Computed values

formula	symmetry	case	theory	result	measured
Mo2Sn2PtS10	P-3m1	-	HSE06	mean density of states in a window of roughly ±0.4 eV centred on EF 0.133 states/eV per atom; spin polarization near the Fermi level -45.69 %; max. atomic spin moment ms 0.142 Bohr magnetons	-
ordered Cd0.75Hg0.25O	Pm-3m	-	HSE06	mean density of states in a window of roughly ±0.4 eV centred on EF 0.073 states/eV per atom; highest zone-center phonon frequency of the computed cell 379.0 cm^-1; energy of mixing ΔE_mix (reference states: CdO and HgO, both in space group Fm-3m) 7.642 meV per atom	-
Fe4BiAs	Imma	-	PBEsol+SOC	mean density of states in a window of roughly ±0.4 eV centred on EF 0.771 states/eV per atom; max. atomic spin moment ms 2.714 Bohr magnetons; maximum absolute m_orb over all atomic sites 0.091 Bohr magnetons	-
MnGaSn	I4mm	-	LDA (VWN)	mean density of states in a window of roughly ±0.4 eV centred on EF 0.734 states/eV per atom; max. atomic spin moment ms 3.114 Bohr magnetons	-
TiTa4Mo	P-1	-	N12	mean density of states in a window of roughly ±0.4 eV centred on EF 1.268 states/eV per atom	-
Ca3MgSc2Ag6	I4mm	-	r2SCAN+D3(BJ)-ATM	mean density of states in a window of roughly ±0.4 eV centred on EF 0.613 states/eV per atom; energy of mixing ΔE_mix (reference states: Ca2ScAg3 and Mg2ScAg3, both in space group P4/mmm) 11.10 meV per atom	-
SrNi2SiGe	Fmm2	-	HSE06	mean density of states in a window of roughly ±0.4 eV centred on EF 0.431 states/eV per atom; highest zone-center phonon frequency of the computed cell 340.6 cm^-1	-
Ta3Pd2	I4/mmm	-	rev-vdW-DF2	mean density of states in a window of roughly ±0.4 eV centred on EF 0.736 states/eV per atom	-
Ni2CuAuSn8	I4/mmm	-	OFR2	mean density of states in a window of roughly ±0.4 eV centred on EF 0.431 states/eV per atom	-
BaGaSi	P-6m2	-	r2SCAN+D3(BJ)	mean density of states in a window of roughly ±0.4 eV centred on EF 0.422 states/eV per atom; energy of mixing ΔE_mix (reference states: BaSi2 and BaGa2, both in space group P-3m1) -54.80 meV per atom	-
Mn3PtC	P-4m2	-	rev-vdW-DF2	mean density of states in a window of roughly ±0.4 eV centred on EF 0.781 states/eV per atom; max. atomic spin moment ms 2.399 Bohr magnetons	-
Si5C	Cm	-	r2SCAN+SOC	mean density of states in a window of roughly ±0.4 eV centred on EF 0.087 states/eV per atom	-
Mn4Rh4BiSb3	P-43m	-	r²SCAN	mean density of states in a window of roughly ±0.4 eV centred on EF 0.602 states/eV per atom; spin polarization near the Fermi level 2.71 %; max. atomic spin moment ms 4.097 Bohr magnetons	-
γ′-Ni3Ga	-	-	PBEsol+SOC	mean density of states in a window of roughly ±0.4 eV centred on EF 1.047 states/eV per atom; max. atomic spin moment ms 0.254 Bohr magnetons; maximum absolute m_orb over all atomic sites 0.016 Bohr magnetons	-
RuAl2	Pnma	-	rSCAN	mean density of states in a window of roughly ±0.4 eV centred on EF 0.364 states/eV per atom	-
TaSeS	P2/m	-	SCAN+rVV10	mean density of states in a window of roughly ±0.4 eV centred on EF 0.442 states/eV per atom	-
Y2ZrP3	Fmmm	-	LDA	mean density of states in a window of roughly ±0.4 eV centred on EF 0.289 states/eV per atom	-
tetragonal manganese mononitride	-	+0.8% biaxial strain in the (001) plane	r²SCAN	mean density of states in a window of roughly ±0.4 eV centred on EF 0.298 states/eV per atom; highest zone-center phonon frequency of the computed cell 563.9 cm^-1; max. atomic spin moment ms 3.468 Bohr magnetons; E_strain 1.487 meV per atom; mean in-plane stress σ∥ (positive = tensile) 3.183 GPa	unstrained MnN (theta-MnN, tetragonally distorted NaCl type, I4/mmm): ordered moment = 3.3 μB (for Mn, 300 K, neutron powder diffraction)
LuScIn4S8	C2/m	-3% biaxial strain in the (010) plane	r2SCAN+SOC	mean density of states in a window of roughly ±0.4 eV centred on EF 0.378 states/eV per atom; E_strain 9.058 meV per atom; mean in-plane stress σ∥ (positive = tensile) -1.821 GPa	-
NiCuSn2	P-3m1	-	rVV10	mean density of states in a window of roughly ±0.4 eV centred on EF 0.436 states/eV per atom	-
BaSr2ZrAl2O9	P-3m1	+1% biaxial strain in the (0001) plane, other dimensions held	r²SCAN	mean density of states in a window of roughly ±0.4 eV centred on EF 0.622 states/eV per atom; E_strain 2.895 meV per atom; mean in-plane stress σ∥ (positive = tensile) 3.649 GPa	-
Ca3FeCu2O6	C2/m	-	PBEsol	mean density of states in a window of roughly ±0.4 eV centred on EF 0.217 states/eV per atom; spin polarization near the Fermi level -42.73 %; max. atomic spin moment ms 2.520 Bohr magnetons	-
Nb2MoRu9	P-3m1	-	r²SCAN	mean density of states in a window of roughly ±0.4 eV centred on EF 1.012 states/eV per atom	-
IrInO4	I41md	on the lattice of IrAlO4	r2SCAN+D3(BJ)-ATM+SOC	mean density of states in a window of roughly ±0.4 eV centred on EF 0.398 states/eV per atom	-
Y3Co2Pd	P4/mmm	-	r²SCAN	mean density of states in a window of roughly ±0.4 eV centred on EF 0.440 states/eV per atom; spin polarization near the Fermi level 25.73 %; highest zone-center phonon frequency of the computed cell 191.8 cm^-1; max. atomic spin moment ms 1.380 Bohr magnetons	-
Ca4SnP	P4/mmm	-	MN15-L	mean density of states in a window of roughly ±0.4 eV centred on EF 0.400 states/eV per atom	-
Lu6NbO12	R-3	-	HSE06	mean density of states in a window of roughly ±0.4 eV centred on EF 0.410 states/eV per atom	-
V2AlZn5	C222	-	PBEsol	mean density of states in a window of roughly ±0.4 eV centred on EF 0.737 states/eV per atom; spin polarization near the Fermi level -5.04 %; highest zone-center phonon frequency of the computed cell 295.4 cm^-1; max. atomic spin moment ms 1.793 Bohr magnetons	-
Mg2InBi	P4/mmm	-	HSE12s	mean density of states in a window of roughly ±0.4 eV centred on EF 0.322 states/eV per atom	-
Eu4O4SeS	C2/m	-	PBEsol	mean density of states in a window of roughly ±0.4 eV centred on EF 2.060 states/eV per atom; spin polarization near the Fermi level 99.01 %; GH 49.18 GPa; VRH-averaged elastic modulus E 126.3 GPa; highest zone-center phonon frequency of the computed cell 443.5 cm^-1; max. atomic spin moment ms 6.116 Bohr magnetons	-
Ca2Os2Si2C	C2/m	-	SCAN+rVV10	mean density of states in a window of roughly ±0.4 eV centred on EF 0.338 states/eV per atom	-
ordered ScZr0.5Ti0.5In	P-3m1	-	HSE06	mean density of states in a window of roughly ±0.4 eV centred on EF 0.401 states/eV per atom; spin polarization near the Fermi level -4.55 %; max. atomic spin moment ms 1.913 Bohr magnetons	-